GFN1-xTB (tight binding) run on zinc-blende CuCl in F-43m finished: volume = 20.9 Å³/atom; vs observed: volume 19.90 Å³/atom (diffraction)